Computed values

formula & symmetry & system & functional & remark & result & measured \\
\hline
SrRuO$_3$ & No. 62 & +2.4% biaxial strain in the (100) plane & r2SCAN & - & a 5.389 angstrom; b 8.039 angstrom; c-axis length 5.701 angstrom; mass per unit volume 6.365 g/cm³; mean NN distance 2.096 angstrom; min. Ru–1NN distance 1.981 angstrom & SrRuO3 (Pnma): a = 5.57 Å (on the paper's own axes); unstrained SrRuO3 (orthorhombic, Pnma): density = 6.484 g/cm³ \\
WMoSSe3 & Cm & - & PET-OMat-S+D3(BJ) (machine-learned potential) & without LO-TO splitting & highest optical phonon frequency at Γ 398 cm-1 & - \\
HfZr2O6 & C2 & - & PBEsol & - & mean Zr-site bond distance (CN = 4) 1.956 angstrom & - \\
ordered Cd$_{0.75}$Hg$_{0.25}$Te & No. 8 & - & PBEsol & - & a 16.97 angstrom; b 4.585 angstrom; c-axis length 7.914 angstrom; mass per unit volume 6.391 g/cm³; mean NN distance 2.803 angstrom; conventional unit cell angle β 117.8 ° & - \\
Hg$_2$PF & No. 160 & at 1.5 GPa & PBEsol & - & volume change -4.009 % & - \\
GaAlO$_3$ & No. 8 & -1.5% uniaxial strain along [001] & MACE-MPA-0 (machine-learned potential) & - & elastic strain energy 1.824 meV atom⁻¹; stress along the uniaxial loading direction (positive for tension) -3.822 GPa & - \\
Ba$_2$Mn$_2$As$_2$O & No. 194 & - & PBEsol & not the ground state & net magnetic moment μ 1.37 μ_B/atom & - \\
InGaO$_3$ & No. 161 & - & PBE+D3 & - & m$_h$* (harmonic average over directions) 1.527 m₀ & - \\
Ge3Si & P3m1 & +3.6% shear strain between [1-100] and [0001] & GFN1-xTB (tight binding) & - & theoretical energy gap 0.18 eV & - \\
Ni$_3$Zn$_3$GaSb & No. 38 & -1.2% biaxial strain in the (001) plane & PBEsol & - & distance from Ga to its farthest first-shell neighbor 2.959 angstrom; (001) out-of-plane strain 1.862 % & - \\
Sc$_2$AsPO$_8$ & No. 119 & - & r2SCAN & - & V/N 11.1 Å^3/atom & - \\
LaYTaNbO$_8$ & No. 3 & - & MACE-MPA-0 (machine-learned potential) & - & V/N 13.4 Å^3/atom & - \\
GeSb$_2$SeTe$_3$ & - & freestanding sheet, -1.5% biaxial strain in its plane & LDA & doubtful & electron affinity (EA) 4.72 eV & - \\
η-AuSn4 & Ccce & -1.5% biaxial strain in the (001) plane & PBEsol & - & density of states within about 0.2 eV of the Fermi energy 0.437 states/eV per atom; half-trace of the in-plane stress tensor (compression negative) -1.670 GPa & - \\
CsPbBr2I & P4/mmm & +1.6% biaxial strain in the (100) plane, other dimensions held & PBE+D3 & without LO-TO splitting & highest optical phonon frequency at Γ 76 cm-1 & - \\
AuCdIn8 & C222 & - & PBEsol & - & enthalpy of formation -0.03 eV/atom & - \\
InGaAl3P5 & Imm2 & +2.4% biaxial strain in the (010) plane, other dimensions held & PBE+D4 & - & m$_h$* (harmonic average over directions) 0.303 m₀; elastic strain energy 14.44 meV atom⁻¹; half-trace of the in-plane stress tensor (compression negative) 4.314 GPa & - \\
MoGeC$_2$ & No. 156 & +3% uniaxial strain along [0001] & PBEsol & - & a 3.162 angstrom; c-axis length 11.48 angstrom; mass per unit volume 6.438 g/cm³; mean NN distance 1.992 angstrom; min. Mo–1NN distance 2.011 angstrom; distance from Mo to its farthest first-shell neighbor 2.106 angstrom & - \\
Sr$_2$InPO$_6$ & No. 225 & - & r2SCAN & doubtful: it includes the strain energy of another functional's geometry & enthalpy of formation -2.55 eV/atom & - \\
SnPb$_3$O$_4$ & No. 107 & +2.4% biaxial strain in the (001) plane & GW (G0W0@PBE) & - & theoretical energy gap 1.50 eV & - \\
Mn$_2$BiCl & No. 99 & - & rev-vdW-DF2 & - & V/N 23.1 Å^3/atom & - \\
Ru$_5$Rh & No. 25 & -1% biaxial strain in the (001) plane & PBE & - & a 2.695 angstrom; b 12.76 angstrom; c-axis length 4.749 angstrom; mass per unit volume 12.37 g/cm³; mean NN distance 2.634 angstrom; min. Ru–1NN distance 2.622 angstrom & - \\
Pb$_9$Si$_7$ & No. 8 & - & AM05 & - & enthalpy of formation 0.43 eV/atom & - \\
AuAg2Sn3 & Fmm2 & -3% uniaxial strain along [100], other dimensions held & PBEsol & doubtful & elastic strain energy 8.588 meV atom⁻¹ & - \\
CaAl$_2$HfO$_6$ & No. 155 & - & PBEsol & - & V/N 9.8 Å^3/atom & - \\
rock salt LiCl & - & - & GW (G0W0@LDA) & - & theoretical lowest direct band-gap energy E$_{dir}$ 8.861 eV & band gap = 9.4 eV (rock salt, mostly low-temperature values) \\
HfTaMn$_4$ & No. 194 & - & PBE & - & enthalpy of formation -0.21 eV/atom & - \\
AlSb & - & - & PBE & - & V/N 30.3 Å^3/atom & volume = 28.86 Å³/atom (diffraction) \\
W$_4$S$_3$Se$_4$Te & No. 8 & +1.6% uniaxial strain along [010], other dimensions held & r2SCAN+D3(BJ) & - & electron effective mass 0.43 m₀ & - \\
ZrNbO$_4$ & No. 11 & - & PBEsol & - & mean Nb-site bond distance (CN = 5) 2.068 angstrom & - \\
V$_4$Hf$_2$C$_5$ & No. 166 & - & PET-OMat-S (machine-learned potential) & without LO-TO splitting & highest optical phonon frequency at Γ 735 cm-1 & - \\
Na & No. 12 & - & PBEsol & - & density of states within about 0.2 eV of the Fermi energy 0.475 states/eV per atom; avg. Fermi velocity v$_F$ 9.973 10⁵ m/s; Drude plasma energy ħω_p averaged over directions 6.034 eV; directionally averaged resistivity–mean free path product 13.95 10⁻¹⁶ Ω m²; energy relative to the body-centred cubic (bcc) structure -3.10 meV atom⁻¹ & Na (bcc, Im-3m): plasma energy = 5.71 eV (optical) \\